DFT results

crystal	space group	case	measured	functional	remark	result
orthorhombic IrSiP	Pmn21	+1.5% equibiaxial strain in (010)	-	mBEEF	-	energy relative to the unstrained cell 7.762 meV/atom; mean in-plane stress, positive in tension 5.557 GPa
monoclinic C7H6As2	P21	constrained to the C7H6P2 lattice	-	LDA	-	mean electron effective mass 2.19 electron masses
tetragonal Mn3Co3Ni	I4mm	-	-	MACE-MPA-0 (machine-learned potential)	not the ground state	formation energy 0.03 eV per atom
monoclinic Bi4Te4SeS	P2/m	uniaxially strained by -1.5% along [010]	-	evGW@r2SCAN	-	calculated smallest direct gap 0.760 eV
monoclinic Fe2Co7Pt3	Cm	-	-	SevenNet-0 (machine-learned potential)	-	formation energy -0.02 eV per atom
pyrochlore indium digermanate	-	-	-	GLLB-SC	doubtful	hole mass (harmonic mean over directions) 2.091 m_e
trigonal MgPb3Sn2Te6	P3m1	-	-	LDA	doubtful: it includes the strain energy of another functional's geometry	formation energy -0.38 eV per atom
H4MnAs3NS6	R3	+1.5% biaxial strain in the (0001) plane	-	BLYP	-	largest spin moment on one atom 4.465 μB
monoclinic SnWSe4	P2/m	-	-	SG4	-	density of states within about 0.2 eV of the Fermi level 0.379 states/eV per atom
rhombohedral Ru3Co2Al5	R-3m	external pressure of 12 GPa	-	OFR2	-	density of states within about 0.2 eV of the Fermi level 0.587 states/eV per atom
CoPtNiSi3	Pmm2	-3.6% uniaxial strain along [100], other dimensions held	-	AM05	-	calculated band gap 0.00 eV
rhombohedral W4Mn3	R-3m	-	-	r2SCAN	doubtful	volume 14.9 Å³ per atom
tetragonal Mg2LaInSi	I4mm	-	-	M06-SX	-	calculated band gap 0.00 eV
hexagonal MnWN2	P63/mmc	-	-	WC	doubtful	spin polarisation near the Fermi level -8.68 %
rhombohedral Pb5HgSSe5	R3	-	-	PET-MAD-S 1.6 (machine-learned potential)	without LO-TO splitting	highest zone-center phonon frequency 184 cm⁻¹
simple cubic arsenic	-	-	As (R-3m): volume = 21.30 Å³/atom (4 K, diffraction)	PBEsol	-	volume 19.5 Å³ per atom
tetragonal CrNi6Sn	P4/mmm	-	-	MS0	doubtful	formation energy -0.07 eV per atom
orthorhombic Cs4Ag2AsBi	Amm2	-	-	CAM-B3LYP	-	calculated band gap 3.74 eV
orthorhombic NiGe	Pnma	+2% biaxial strain in the (001) plane	unstrained NiGe (Pnma): volume = 13.40 Å³/atom (diffraction)	PBEsol	-	volume 13.3 Å³ per atom
MnRhCoAl	P-43m	-	-	PBEsol+DMFT	-	largest lasting moment of a d shell in the paramagnet 3.686 μB; largest instantaneous moment of a d shell 3.830 μB
tetragonal Co6ZnGe	P4/mmm	ferromagnetically ordered	-	PBEsol	-	formation energy -0.02 eV per atom
orthorhombic Cr3Au5	Cmmm	-3% equibiaxial strain in (001)	-	r2SCAN	not the ground state	density of states within about 0.2 eV of the Fermi level 0.472 states/eV per atom; spin polarisation near the Fermi level 25.69 %; largest spin moment on one atom 3.881 μB
rhombohedral BaSrLa2N2O2	R3m	R3m-type order, 40% pairs of dissimilar atoms	-	HSE06	-	volume 18.9 Å³ per atom
rhombohedral EuNiCu2	R3m	-	-	PBEsol	-	density of states within about 0.2 eV of the Fermi level 2.516 states/eV per atom; mean Fermi velocity 0.970 10⁵ m/s; spin polarisation near the Fermi level 82.40 %; largest spin moment on one atom 6.507 μB